Computed values

Cs3Eu2Cl9 (P-3m1, No. 164) | the Hubbard-I limit (on PBEsol, with multiplets scaled to measurement) | charge-transfer energy from the filled bands to the 4f shell: 2.38 eV | valence of the lanthanide in the Hubbard-I limit: 3